DFT results

Crystal & Symmetry & Case & Functional & Remark & Highest zone-center phonon frequency [cm⁻¹] & expt. \\
\hline
aluminum(III) oxide & P$\bar{4}$m2 & - & DFT-PBEsol & without LO-TO splitting & 789 & Al2O3 (corundum, R-3c): highest zone-centre phonon = 751 cm⁻¹ (ceramic, Raman backscattering) \\
plumbous oxide & - & 2D form, uniaxial ε = +2% along the shortest lattice translation & rev-vdW-DF2 & doubtful: the result may have an error that comes from the set-up or the analysis; without LO-TO splitting & 482 & - \\
rutile tin(IV) oxide & - & -1% isotropic strain within the (110) plane & AM05 & without LO-TO splitting & 764 & unstrained SnO2 (P42/mnm): highest zone-centre phonon = 781 cm⁻¹ (Raman) \\
Na2NiO2 & I4/mmm & - & MACE-MPA-0 (machine-learned potential) & not the ground state; without LO-TO splitting & 737 & - \\
ilmenite CdTiO3 & R-3 & +2% biaxial strain in the (0001) plane & DFT-PBEsol & without LO-TO splitting & 655 & unstrained CdTiO3 (R-3): highest zone-centre phonon = 694 cm⁻¹ (powder, Raman spectroscopy) \\
ordered PtSn$_{0.5}$Si$_{0.5}$ & Pmc2$_{1}$ & - & PET-OMAD-S (machine-learned potential) & without LO-TO splitting & 401 & - \\
α-LiAlO2 & R-3m & +1.6% uniaxial strain along [1-100] & rigid-ion Morse (force field) & without LO-TO splitting & 842 & - \\
half-Heusler BiLuNi & - & (001) plane strained biaxially by -1.5%, remaining dimensions unchanged & DFT-PBEsol & without LO-TO splitting & 195 & - \\
ordered SnS$_{1.75}$Se$_{0.25}$ & R3m & - & PET-MAD-S 1.6 (machine-learned potential) & without LO-TO splitting & 320 & - \\
C$_{2}$HfSi & P3m1 & - & PET-OMAD-S (machine-learned potential) & without LO-TO splitting & 868 & - \\
ordered Ge$_{0.75}$Si$_{0.25}$ & P$\bar{6}$m2 & uniaxial strain ε = -1% along [0001] & Tersoff (force field) & without LO-TO splitting & 507 & - \\
ordered AlP$_{0.5}$As$_{0.25}$Sb$_{0.25}$ & Pmm2 & uniaxial strain ε = +0.5% along [100] & DFT-PBE & without LO-TO splitting & 388 & - \\
Al$_{2}$Ir & Fm$\bar{3}$m & - & DFT (LDA) & without LO-TO splitting & 330 & - \\
wurtzite magnesium monoxide & P6$_{3}$mc & -2.4% [1$\bar{1}$00] uniaxial strain, lateral dimensions fixed & DFT-PBEsol & without LO-TO splitting & 553 & unstrained MgO (rocksalt, Fm-3m): highest zone-centre phonon = 401 cm⁻¹ (powder, IR absorption) \\
In$_{3}$N$_{7}$Sc$_{4}$ & C2/m & uniaxial strain ε = +2% along [010] & DFT-PBE & without LO-TO splitting & 566 & - \\
AsSb$_{3}$SeTe$_{5}$ & Cm & - & MACE-MPA-0+D3(BJ) (machine-learned potential) & without LO-TO splitting & 166 & - \\
tetragonal perovskite lead(II) titanate & - & uniaxial strain ε = -1.5% along [110] & DFT-PBE & without LO-TO splitting & 750 & unstrained PbTiO3 (tetragonal, P4mm): highest zone-centre phonon = 794 cm⁻¹ (single crystal, A1(LO3) mode, Raman) \\
B$_{2}$Ga$_{2}$N$_{3}$P & Amm2 & - & PET-OMAD-S (machine-learned potential) & without LO-TO splitting & 911 & - \\
MoSTe & R3m & +2% uniaxial strain along [1-100], other dimensions held & r²SCAN+D3(BJ) & without LO-TO splitting & 414 & - \\
wurtzite cadmium(II) telluride & - & (0001) plane strained biaxially by +3%, remaining dimensions unchanged & PET-OMat-S (machine-learned potential) & without LO-TO splitting & 125 & unstrained CdTe (F-43m): highest zone-centre phonon = 141 cm⁻¹ (Raman scattering) \\
AsIn$_{6}$P$_{2}$Sb$_{3}$ & Pmm2 & - & PET-OMAD-S (machine-learned potential) & without LO-TO splitting & 290 & - \\
MoNi$_{8}$V$_{3}$ & C2/m & - & MACE-MPA-0 (machine-learned potential) & without LO-TO splitting & 238 & - \\
Cl$_{6}$CsRbSn & F$\bar{4}$3m & - & DFT-PBE & without LO-TO splitting & 282 & - \\
cubic trisodium antimonide & - & - & MACE-MPA-0 (machine-learned potential) & without LO-TO splitting & 162 & - \\
CoIr$_{2}$PtSi$_{4}$ & Pm & - & SevenNet-0 (machine-learned potential) & without LO-TO splitting & 388 & - \\
ordered GeSe$_{0.8}$Te$_{0.2}$ & C2/m & - & PET-OMat-S (machine-learned potential) & without LO-TO splitting & 155 & - \\
Ba$_{2}$ClCuO$_{2}$ & R$\bar{3}$m & +1% isotropic strain within the (0001) plane & DFT-PBEsol & without LO-TO splitting & 645 & - \\
CsCl-type AlRu & - & uniaxial strain ε = -2% along [111] & DFT-PBEsol & without LO-TO splitting & 354 & - \\
CdCl2-type anhydrous magnesium chloride & - & at p = 1 GPa & MACE-MPA-0+D3(BJ) (machine-learned potential) & without LO-TO splitting & 330 & - \\
rock-salt indium mononitride & - & - & DFT-PBE & without LO-TO splitting & 251 & InN (F-43m): highest zone-centre phonon = 457 cm⁻¹ (film, Raman scattering) \\
rock-salt hafnium(IV) carbide & - & - & DFT-PBE & without LO-TO splitting & 433 & - \\
calcite-type indium(III) borate & - & - & DFT-PBEsol & without LO-TO splitting & 1222 & - \\